Simulation summary

rock salt TiN by LAK => volume per atom 9.8 Å3/atom; vs lab value: volume 9.51 Å³/atom (diffraction)
LiBiBr₄, nanosheet, isotropic in-plane strain of +0.5% by DFT (LDA) => electron affinity χ 4.96 eV
rhombohedral CsZnAs₃O₆ in R3, no. 146 by DFT (r2SCAN) => E_f -1.45 eV/atom
monoclinic AuZnGaAs₂ in P2/m, no. 10 by PET-MAD-S 1.6 (machine-learned potential) (remark: doubtful: it relaxed to a cell whose proportions differ from the given one's by over 8%) => frequency of the lowest Γ-point optical mode (negative values denote imaginary frequencies) -77.64 1/cm
trigonal Ga₂ScB₃P₆ in P3m1, no. 156 by PET-OMAD-S (machine-learned potential) => volume per atom 15.8 Å3/atom
trigonal Pb₆S₅Se in P3̄m1, no. 164, biaxial ε_∥ = +1.5%, (0001) plane by revPBE => electron band mass 0.17 mₑ
hexagonal In₂SbBr in P6̄m2, no. 187, under 2 GPa pressure by PBE+D3(BJ) => volume per atom 26.5 Å3/atom
tetragonal InGaTe₂ in I4/mcm, no. 140, +2.4% uniaxial deformation along [001] by DFT (PBEsol) => ΔE vs. the undeformed cell 2.992 meV atom⁻¹, uniaxial stress σ (positive in tension) 1.254 GPa
trigonal PbCdS₂ in P3m1, no. 156 by DFT (PBEsol) => volume per atom 29.1 Å3/atom
tetragonal GeAs₂S₂Te₂ in I4̄m2, no. 119 by DFT (PBEsol) => volume per atom 22.6 Å3/atom
β-Sn, -2.4% uniaxial deformation along [110] by DFT (PBE) => density of states within about 0.2 eV of the Fermi energy 0.499 states/eV per atom, mean Fermi velocity ⟨v_F⟩ 12.36 10⁵ m/s, ΔE vs. the undeformed cell 3.070 meV atom⁻¹, uniaxial stress σ (positive in tension) -1.578 GPa
rhombohedral Al₄Ga₃As₇ in R3m, no. 160, applied [11̄00]–[0001] shear of +2.25% by PET-MAD-S 1.6 (machine-learned potential) => ΔE vs. the undeformed cell 1.324 meV atom⁻¹, shear component of the stress tensor 0.822 GPa
Li3Ag3I5Br in P3m1 by SevenNet-l3i5 (machine-learned potential) => frequency of the lowest Γ-point optical mode (negative values denote imaginary frequencies) -25.85 1/cm
Si2N2O in Cmc21 by PET-OMat-S (machine-learned potential) => volume per atom 12.2 Å3/atom; vs lab value: volume 11.81 Å³/atom (diffraction)
SrGdBi3 in Pnna by PBE+U => net magnetic moment μ 0.00 μB/atom
HgSTe4 in Pmmn, at 1.5 GPa by DFT (PBEsol) => volume per atom 26.9 Å3/atom
β-Sn₃N₄ by PBE+D3 => volume per atom 17.2 Å3/atom
AlB7N8 in Fmm2, at 0.5 GPa by r²SCAN+D3(BJ) => volume per atom 9.2 Å3/atom
monoclinic Nd₂Fe₁₄Ga₃C₂ in C2/m, no. 12 by DFT (PBE) => cell length a 9.787 angstrom, length of lattice vector b 8.719 angstrom, c-axis length 6.521 angstrom, cell angle beta (conventional cell) 98.20 deg
thortveitite-type Mg2As2O7 in C2/m, -1% uniaxial strain along [100] by HSE06@PBE => calculated E_g^dir 4.936 eV
tetragonal Sc₂GaN₃ in I4/mmm, no. 139 by DFT (LDA) => volume per atom 10.4 Å3/atom
Sb₄Se₃Te₃, nanosheet, isotropic in-plane strain of +1.5% by HSE06@PBE => calculated E_g^dir 1.267 eV
SrPbF4 in R-3m, +1% biaxial strain in the (0001) plane by HSE06@PBE => calculated bandgap energy 6.01 eV
tetragonal SnGeO₄ in I4₁md, no. 109, biaxial ε_∥ = +1.5%, (001) plane by PBE0 => calculated E_g^dir 3.486 eV